Computed values

Compound  Symmetry  System  Theory  Cell volume per atom [A^3/atom]  experiment
ZrGa2-type Al2Ti  -  (100) plane strained biaxially by -1%  r²SCAN+D3(BJ)-ATM  15.3  unstrained Al2Ti (Cmmm): volume = 16.09 Å³/atom (diffraction)
tetragonal Al2AuNb  P4/mmm  (100) plane strained biaxially by -1%  optB88-vdW  16.2  -